Simulation summary

DFT (PBEsol) run on rhombohedral Ag1 Ca2 F6 Li1 (space group R3) finished: cell volume per atom = 14.0 Å³ per atom
mBEEF run on tetragonal Ba1 In3 Mg1 (space group I-4m2) finished: cell volume per atom = 29.5 Å³ per atom
MS1 run on ScCo2Sn (space group Fm-3m), +1.5% biaxial strain in the (001) plane finished: cell volume per atom = 15.3 Å³ per atom; vs lab value: unstrained ScCo2Sn (Fm-3m): volume = 14.81 Å³/atom (diffraction)
r2SCAN+D3(BJ) run on monoclinic vanadium pentasulfide (V₂S₅) (space group P2₁/m) finished: cell volume per atom = 20.1 Å³ per atom
PET-OMAD-S+D3(BJ) (machine-learned potential) run on orthorhombic hydrogen fluoride (HF) (space group Cmc2₁), under 1 GPa pressure (remark: doubtful: it relaxed to a cell whose proportions differ from the given one's by over 8%) finished: cell volume per atom = 8.1 Å³ per atom
DFT (PBEsol) run on Fe5Pt (space group Cmmm) finished: cell volume per atom = 12.1 Å³ per atom
r2SCAN meta-GGA run on trigonal Cs1 Hf2 N3 (space group P-3m1) finished: cell volume per atom = 15.2 Å³ per atom
MS-PBEl run on trigonal C1 Hf1 Nb1 Zn1 (space group P-3m1) finished: cell volume per atom = 15.4 Å³ per atom
HSE06 hybrid DFT run on full-Heusler NbRu₂Ga finished: cell volume per atom = 14.4 Å³ per atom
EAM (force field) run on β-TiCu₃, uniaxial strain ε = -1% along [010] finished: cell volume per atom = 13.3 Å³ per atom
r2SCAN meta-GGA run on monoclinic Al1 Cd1 Ti6 Zn4 (space group C2/m) (remark: doubtful) finished: cell volume per atom = 16.0 Å³ per atom
HSE06 hybrid DFT run on C40 vanadium disilicide (space group P6₂22), (11-20) biaxial strain, ε = +1% finished: cell volume per atom = 12.6 Å³ per atom; vs lab value: unstrained VSi2 (P6422): volume = 12.82 Å³/atom (diffraction)
r2SCAN meta-GGA run on orthorhombic Cd1 Mg2 Se2 Te1 (space group Cmc2₁) finished: cell volume per atom = 29.2 Å³ per atom
r2SCAN+D4 run on rhombohedral Al3 As3 In2 P2 (space group R3m), (0001) biaxial strain, ε = +1% finished: cell volume per atom = 24.1 Å³ per atom
Tersoff (force field) run on Ge5Si (space group P3m1) finished: cell volume per atom = 22.2 Å³ per atom
mBEEF run on Zr8Co2NiPd (space group P422) finished: cell volume per atom = 18.4 Å³ per atom
r2SCAN meta-GGA run on rhombohedral cadmium metastannate (CdSnO₃) (space group R3c) finished: cell volume per atom = 12.4 Å³ per atom
vdW-DF2 run on tetragonal ordered Hf₁.₅Ti₀.₅Rh (space group P4/mmm) finished: cell volume per atom = 19.2 Å³ per atom
r2SCAN meta-GGA run on orthorhombic Ga4 Lu2 Mn3 Ni1 (space group C222) (remark: not the ground state; doubtful) finished: cell volume per atom = 17.3 Å³ per atom
r2SCAN meta-GGA run on cubic Au1 Pd1 Sn1 (space group F-43m) finished: cell volume per atom = 20.9 Å³ per atom
EAM (force field) run on trigonal Au2 Pt1 (space group P-3m1) finished: cell volume per atom = 16.4 Å³ per atom
PET-OMAD-S (machine-learned potential) run on B7P4Sb3 (space group R3m) finished: cell volume per atom = 14.1 Å³ per atom
DFT-LDA run on monoclinic Se2 Sn1 Sr1 (space group Cm) finished: cell volume per atom = 27.7 Å³ per atom
r2SCAN meta-GGA run on cubic Al1 C1 Gd3 (space group Pm-3m), (001) biaxial strain, ε = -3.6% finished: cell volume per atom = 22.8 Å³ per atom
HSE12s run on orthorhombic Ba1 Bi2 O4 (space group Cmcm) finished: cell volume per atom = 17.1 Å³ per atom
PET-OMat-S (machine-learned potential) run on CoInSi (space group P21/m) finished: cell volume per atom = 15.8 Å³ per atom
DFT-LDA run on Sn5SSe4 (space group C2/m) finished: cell volume per atom = 25.1 Å³ per atom
BEEF-vdW run on orthorhombic magnesium sesquicarbide (Mg₂C₃) (space group Pnnm), (001) biaxial strain, ε = -2.4% finished: cell volume per atom = 12.4 Å³ per atom
r2SCAN+SOC run on Ti2AlC (space group R-3m) finished: cell volume per atom = 13.9 Å³ per atom
MACE-MPA-0+D3(BJ) (machine-learned potential) run on Ca2Zn3S4Se (space group I-4m2) finished: cell volume per atom = 24.0 Å³ per atom
DFT (PBEsol) run on cubic In2 N1 Ni6 (space group Fm-3m) finished: cell volume per atom = 11.7 Å³ per atom
PET-OMat-S (machine-learned potential) run on tetragonal Ag2 Hf1 Li1 Na1 S4 (space group P-42m), (001) biaxial strain, ε = +1% finished: cell volume per atom = 25.6 Å³ per atom